Calculated properties

Task: estimate the r2SCAN result for B3 Ba4 N6 Na1 [Im-3m, no. 229].
Answer: average volume per atom 18 Å³ per atom
When it is measured, the volume is 17.72 Å³/atom (diffraction).

Q: What does r2SCAN+rVV10 give for Re1 Ti1 W1 [Cmcm, no. 63]?
A: The enthalpy of formation is -0.4 eV/atom.

Task: estimate the GW (G₀W₀@r2SCAN) result for magnesium tetraboride [Pnma, no. 62] (start: r²SCAN).
Answer: calculated VBM–CBM gap 0.8 eV

Task: estimate the r2SCAN result for Nb5W2 [I4/mmm].
Answer: bulk modulus K 207 GPa

Task: estimate the RPBE result for Cu5 Sn2 Te7 [C2, no. 5].
Answer: ΔE_O (RPBE) 1.628 eV, OOH adsorption energy (RPBE) 3.65 eV and DFT-RPBE adsorption energy of atomic oxygen minus that of OOH -2.02 eV

Task: estimate the r2SCAN result for Ca3 F2 O12 Ta4 [R-3m, no. 166].
Answer: average volume per atom 13 Å³ per atom

Task: estimate the r2SCAN result for Cs1 Cu1 S4 [P2₁2₁2₁, no. 19].
Answer: density 3.36 g cm⁻³, formation energy with respect to competing phases 1 meV/atom and cohesive energy per atom 3.26 eV/atom

Q: What does r2SCAN give for Cu1 Li1 Pd1 (110) [P4mm, no. 99]?
A: The surface formation energy is 1.2 J m⁻².